| Formula | Symmetry | Case | Functional | Remark | Result | measured |
|---|---|---|---|---|---|---|
| Au4Ag2Bi3 | C2/m | on the lattice of Au4Ag2In3 | HSE06 | - | near-Fermi-level density of states (DOS, window half-width ≈ 0.2 eV) 0.312 states/eV per atom | - |
| zirconium titanium aluminum phosphide ZrTi5AlP2 | #38 | - | r²SCAN-L | - | near-Fermi-level density of states (DOS, window half-width ≈ 0.2 eV) 0.470 states/eV per atom | - |
| Mn2CoMg | F-43m | - | PBEsol+SOC | doubtful | near-Fermi-level density of states (DOS, window half-width ≈ 0.2 eV) 1.050 states/eV per atom; maximum spin magnetic moment on a single atom 2.757 μB; largest single-atom μ_orb (magnitude) 0.039 μB | - |
| Ir-Cu-Al compound IrCu3Al6 | #156 | - | vdW-DF-C09 | - | near-Fermi-level density of states (DOS, window half-width ≈ 0.2 eV) 0.179 states/eV per atom | - |
| C15 NbCr2 | Fd-3m | - | LDA | - | near-Fermi-level density of states (DOS, window half-width ≈ 0.2 eV) 1.229 states/eV per atom | - |
| Pb4HgSe5 | I4/mmm | - | OFR2 | - | near-Fermi-level density of states (DOS, window half-width ≈ 0.2 eV) 0.068 states/eV per atom | - |
| B2 CuSc | - | - | WC | - | near-Fermi-level density of states (DOS, window half-width ≈ 0.2 eV) 0.672 states/eV per atom; avg. Fermi velocity v_F 4.916 10⁵ m/s | - |
| Cu-Pd-In compound CuPd2In2 | #164 | - | v2-sregTM | - | near-Fermi-level density of states (DOS, window half-width ≈ 0.2 eV) 0.418 states/eV per atom | - |
| strontium rhodium nickel silicide Sr2RhNiSi2 | #115 | - | HSE06 | - | near-Fermi-level density of states (DOS, window half-width ≈ 0.2 eV) 0.397 states/eV per atom | - |
| Ag-Ti compound AgTi4 | #166 | keeping the AgAl4 lattice | rev-vdW-DF2 | - | near-Fermi-level density of states (DOS, window half-width ≈ 0.2 eV) 1.286 states/eV per atom | - |
| Ta-Pt compound TaPt8 | #139 | - | r2SCAN | - | near-Fermi-level density of states (DOS, window half-width ≈ 0.2 eV) 0.835 states/eV per atom | - |
| Ti-Zn-Ga compound Ti2ZnGa3 | #65 | uniaxially strained by -1.5% along [100] | PBEsol | - | near-Fermi-level density of states (DOS, window half-width ≈ 0.2 eV) 0.442 states/eV per atom; ΔE vs. the undeformed cell 1.849 meV per atom; applied uniaxial stress (σ > 0 for tension) -2.587 GPa | - |
| tungsten carbide WC | #225 | - | WC | - | near-Fermi-level density of states (DOS, window half-width ≈ 0.2 eV) 0.549 states/eV per atom; avg. Fermi velocity v_F 7.162 10⁵ m/s | - |
| Hf6MoCu | Pmmm | - | r2SCAN | - | near-Fermi-level density of states (DOS, window half-width ≈ 0.2 eV) 1.006 states/eV per atom; G_H 53.36 GPa; Hill Young's modulus E_H 139.1 GPa; isotropic Poisson ratio (VRH) 0.304; polycrystalline longitudinal sound velocity 3.836 km s⁻¹; S-wave velocity of the polycrystalline material 2.036 km s⁻¹ | - |
| Ti2ZrSe4Te2 | P-3m1 | on the lattice of Hf2ZrSe4Te2 | LDA | - | near-Fermi-level density of states (DOS, window half-width ≈ 0.2 eV) 0.359 states/eV per atom | - |
| SSe3SnTi | #8 | (100)-plane biaxial strain: +2% | rev-vdW-DF2 | - | near-Fermi-level density of states (DOS, window half-width ≈ 0.2 eV) 0.368 states/eV per atom; ΔE vs. the undeformed cell 5.445 meV per atom; ⟨σ_∥⟩ (tension positive) 1.514 GPa | - |
| cubic SrVO3 | Pm-3m | - | PBEsol | - | near-Fermi-level density of states (DOS, window half-width ≈ 0.2 eV) 0.319 states/eV per atom | - |
| lanthanum manganese silicide LaMnSi | #129 | - | r2SCAN | - | near-Fermi-level density of states (DOS, window half-width ≈ 0.2 eV) 0.828 states/eV per atom; spin polarisation in the vicinity of the Fermi level -20.39 %; maximum spin magnetic moment on a single atom 3.259 μB | ordered moment = 3.27 μB (for Mn, at 1.4 K, by neutron diffraction, on a polycrystal) |
| Nb-V compound NbV5 | #65 | - | BEEF-vdW | - | near-Fermi-level density of states (DOS, window half-width ≈ 0.2 eV) 1.788 states/eV per atom | - |
| PbCdSnTe3 | P3m1 | - | MS1 | - | near-Fermi-level density of states (DOS, window half-width ≈ 0.2 eV) 0.066 states/eV per atom | - |
| Mg-Rh-Pt compound Mg6Rh2Pt | #164 | (0001)-plane biaxial strain: -1% | LDA | - | near-Fermi-level density of states (DOS, window half-width ≈ 0.2 eV) 0.296 states/eV per atom | - |
| Nb-Au compound NbAu | #123 | +2% (001) biaxial strain, out-of-plane dimension fixed | optB88-vdW | - | near-Fermi-level density of states (DOS, window half-width ≈ 0.2 eV) 0.882 states/eV per atom; avg. Fermi velocity v_F 5.080 10⁵ m/s; ΔE vs. the undeformed cell 15.05 meV per atom; ⟨σ_∥⟩ (tension positive) 6.561 GPa | - |
| vanadium gallium silicide V2GaSi | #194 | - | r²SCAN+rVV10 | - | near-Fermi-level density of states (DOS, window half-width ≈ 0.2 eV) 0.838 states/eV per atom | - |
| Te | #221 | pressurized to 6 GPa | GW (G₀W₀@PBEsol) | - | near-Fermi-level density of states (DOS, window half-width ≈ 0.2 eV) 0.520 states/eV per atom; avg. Fermi velocity v_F 16.33 10⁵ m/s | - |
| YTiPd6 | Pmm2 | on the lattice of YTiAu6 | LDA | - | near-Fermi-level density of states (DOS, window half-width ≈ 0.2 eV) 0.573 states/eV per atom | - |
| La-Ru-Sn compound La3RuSn | #221 | pressurized to 4 GPa | SCAN | - | near-Fermi-level density of states (DOS, window half-width ≈ 0.2 eV) 0.496 states/eV per atom | - |
| TaMnRh6 | P4/mmm | - | r2SCAN | - | near-Fermi-level density of states (DOS, window half-width ≈ 0.2 eV) 0.841 states/eV per atom; spin polarisation in the vicinity of the Fermi level 13.01 %; maximum spin magnetic moment on a single atom 3.873 μB | - |
| Co-Pt-Cu compound Co3Pt2Cu | #12 | - | vdW-DF-cx | - | near-Fermi-level density of states (DOS, window half-width ≈ 0.2 eV) 0.843 states/eV per atom; spin polarisation in the vicinity of the Fermi level -60.81 %; maximum spin magnetic moment on a single atom 1.788 μB | - |
| 3R-S2Ta | - | uniaxially strained by +1% along [1-100] | vdW-DF-C09 | - | near-Fermi-level density of states (DOS, window half-width ≈ 0.2 eV) 0.792 states/eV per atom; avg. Fermi velocity v_F 2.579 10⁵ m/s | - |
| Ca-Mg-Pt compound CaMg2Pt | #63 | - | r2SCAN | - | near-Fermi-level density of states (DOS, window half-width ≈ 0.2 eV) 0.560 states/eV per atom | - |
| yttrium manganese nickel silicide Y2Mn3NiSi4 | #115 | - | HISS | - | near-Fermi-level density of states (DOS, window half-width ≈ 0.2 eV) 0.296 states/eV per atom; maximum spin magnetic moment on a single atom 4.180 μB | - |
| silver tin antimonide Ag3Sn2Sb | #123 | - | HSE06 | - | near-Fermi-level density of states (DOS, window half-width ≈ 0.2 eV) 0.307 states/eV per atom | - |